tetragonal Cs₂GeCl₅I [I4mm] by M05 => calculated energy band gap 2.99 eV
trigonal Al₃BN₂P₂(112̄0) slab [P3m1], 8.2 Å film by HSE12s => calculated energy band gap 1.94 eV
monoclinic Ge₂Sb₂SeTe₄(0 1 0) slab [Cm], 5.9 Å film by HSE => calculated energy band gap 1.23 eV [measured: Ge2Sb2SeTe4 (alloy, R-3m): band gap 0.59 eV (film, FTIR reflectance and ellipsometry)]
BaMgGa₃, (100) thin film, about 14 Å thick, with In for the outermost Ga by GGA-PBEsol => calculated energy band gap 0.00 eV
cubic Li₂CaGe(1 1 0) slab [Fm3̄m], 11.6 Å film by r²SCAN => calculated energy band gap 0.00 eV
tetragonal KLi₂F₃(1 0 0) slab [I4/mmm], 5.6 Å film by N12-SX => calculated energy band gap 7.47 eV
orthorhombic Rb₃TaS₂Se₂ [Fmm2] by MS0 => calculated energy band gap 2.75 eV
CsAgCl2, (001) film, about 11 Å thick, with Au for the outermost Ag by HSE06@PBE => calculated energy band gap 2.76 eV
tetragonal RuAl₈(1 1 0) slab [I4/mmm], 11.9 Å film by HSE12s => calculated energy band gap 0.00 eV
orthorhombic platinum dibismuthide (PtBi₂) [Pnnm], (0 1 0) face, 10.2 Å film by HISS+SOC => calculated energy band gap 0.00 eV [measured: bulk PtBi2 (Pa-3): band gap 0 eV (a metal, no gap)]
CdGa2GeN4 [I-42m] by BLYP+D3 => calculated energy band gap 1.02 eV
La5YBi2Te4 [C2] by GGA-PBEsol => calculated energy band gap 0.00 eV